Computed values

Task: estimate the HSE06+D3 result for TlOCl [Pmmn, #59].
Answer: cell volume per atom 20 Å^3/atom

Task: estimate the r²SCAN result for Mn2Rh3As [P-3m1].
Answer: formation energy -0.5 eV per atom

Task: estimate the HSE result for Cu2ZnI4 [I-4].
Answer: theoretical direct gap Eg^dir 2.99 eV
Experiment gives Cu2ZnI4 (I-42m) a band gap of 3.1 eV (film, optical absorption).

Task: estimate the r²SCAN result for Ir2Rh2Ba2B [Imm2, #44].
Answer: incompressibility 113 GPa